{"compound": "Ir2Mo", "space_group": "P6/mmm", "method": "RPA@PBEsol", "remark": "doubtful: it includes the strain energy of another functional's geometry", "formation energy per atom [eV per atom]": -0.1}
{"compound": "HfO10SiZr3", "space_group": "R3m", "method": "DFT-PBEsol", "effective mass of electrons [m_0]": 1.66}
{"compound": "Mn3Al3SiGe2", "space_group": "Amm2", "method": "DFT-HSE06", "cell volume per atom [Å3/atom]": 12}
{"compound": "ordered Sn0.375Ge0.3125Si0.3125", "space_group": "P3m1", "method": "DFT-PBEsol", "cell volume per atom [Å3/atom]": 26}
{"compound": "BaNiO5PdY", "space_group": "P4mm", "method": "DFT-r2SCAN", "reflectance at 589 nm [%]": 39.64, "refractive index at 589 nm": 1.840, "extinction coefficient at 589 nm": 2.032, "refractive index at 193 nm": 2.027, "extinction coefficient at 193 nm": 0.740}
{"compound": "Cd2Zr", "space_group": "I41/amd", "system": "under biaxial strain of -2.25% in the (001) plane, other dimensions fixed", "method": "PET-OMAD-S (machine-learned potential)", "E_strain [meV per atom]": 13.41, "⟨σ∥⟩ (tension positive) [GPa]": -4.819}
{"compound": "CrV5W2", "space_group": "I4/mmm", "method": "WC", "density of electronic states g(E) within roughly 0.2 eV on either side of the Fermi level [states/eV per atom]": 1.129}
{"compound": "Co3Ge3NiSiTi2", "space_group": "P1", "system": "+1% [100] uniaxial strain", "method": "DFT-r2SCAN", "cell volume per atom [Å3/atom]": 13}
{"compound": "HfSn3O8", "space_group": "Cmmm", "system": "-2.25% biaxial strain in the (100) plane", "method": "DFT-PBEsol", "remark": "without LO-TO splitting", "maximum zone-center phonon frequency (no LO-TO splitting) [cm-1]": 811}
{"compound": "Co4MnPt", "space_group": "Cmmm", "method": "AM05", "density of electronic states g(E) within roughly 0.2 eV on either side of the Fermi level [states/eV per atom]": 0.872, "near-EF spin polarization [%]": -41.16, "maximum local spin moment [μ_B]": 3.213}
{"compound": "Co5IrTi6", "space_group": "Immm", "system": "+1% [010] uniaxial strain", "method": "PBEsol+DMFT", "largest persistent d-electron local moment in the paramagnet [μ_B]": 0.555, "maximum equal-time d-shell moment [μ_B]": 1.617, "quasiparticle mass enhancement": 1.661}
{"compound": "HfNiSi3", "space_group": "Cmmm", "method": "r²SCAN+rVV10", "cell volume per atom [Å3/atom]": 15}
{"compound": "1T-NbSe2", "space_group": "P-3m1", "system": "-2.4% uniaxial strain along [1-100]", "measured": "unstrained NbSe2 (trigonal prismatic polymorph): band gap 0 eV (a metal, no gap)", "method": "HSE06+D3(BJ)", "calculated band-gap energy [eV]": 0.0}
{"compound": "BiIn2Ni6SbSn4", "space_group": "P1", "method": "PBEsol+DMFT", "largest persistent d-electron local moment in the paramagnet [μ_B]": 0.047, "maximum equal-time d-shell moment [μ_B]": 0.964, "quasiparticle mass enhancement": 1.183}
{"compound": "C12H10AgN12", "space_group": "P-1", "method": "r²SCAN+D3(BJ)", "density of electronic states g(E) within roughly 0.4 eV on either side of the Fermi level [states/eV per atom]": 0.080}
{"compound": "Mg3Pb2S4Se2Zn", "space_group": "P1", "system": "+0.75% (001) biaxial strain", "method": "DFT-HSE06", "calculated lowest direct band-gap energy E_dir [eV]": 2.796, "E_strain [meV per atom]": 0.438, "⟨σ∥⟩ (tension positive) [GPa]": 0.383}
{"compound": "Be2Cd3Se4Te", "space_group": "R3m", "method": "DFT-HSE06", "formation energy per atom [eV per atom]": -0.6}
{"compound": "Cr2N", "space_group": "I41/amd", "method": "WC", "remark": "doubtful: it includes the strain energy of another functional's geometry", "energy per atom referenced to the P-31m structure [meV per atom]": 80.74}
{"compound": "AgCrI6Rb2", "space_group": "P-3m1", "method": "DFT-PBEsol", "remark": "doubtful", "effective mass of electrons [m_0]": 1.05}
{"compound": "ClO3RbU", "space_group": "P21/m", "measured": "a = 7.36, b = 4.113, c = 8.556 Å (single crystal, 296 K, single-crystal X-ray diffraction, on the paper's own axes)", "method": "DFT-r2SCAN", "lattice parameter a [Å]": 7.402, "b lattice parameter [Å]": 4.121, "lattice constant c [Å]": 8.635, "density [g/cm3]": 5.303, "avg. NN distance rNN [Å]": 2.247, "cell angle beta (conventional cell) [degrees]": 104.6}
{"compound": "Ba2P3Pd3", "space_group": "Immm", "method": "PET-OMat-S (machine-learned potential)", "lowest zone-center optical phonon frequency (negative if imaginary) [cm-1]": -37.43}
{"compound": "Fe14CoNi", "space_group": "I4/mmm", "system": "-1% biaxial strain in the (001) plane", "method": "MEAM (force field)", "cell volume per atom [Å3/atom]": 12}
{"compound": "Cd6S2SeTe3", "space_group": "Cm", "system": "under biaxial strain of +2% in the (001) plane, other dimensions fixed", "method": "AM05", "directionally averaged hole effective mass (harmonic mean) [m_0]": 0.154, "E_strain [meV per atom]": 7.248, "⟨σ∥⟩ (tension positive) [GPa]": 1.828}
{"compound": "As2NiTa6", "space_group": "P-62m", "method": "SevenNet-l3i5 (machine-learned potential)", "remark": "without LO-TO splitting", "maximum zone-center phonon frequency (no LO-TO splitting) [cm-1]": 287}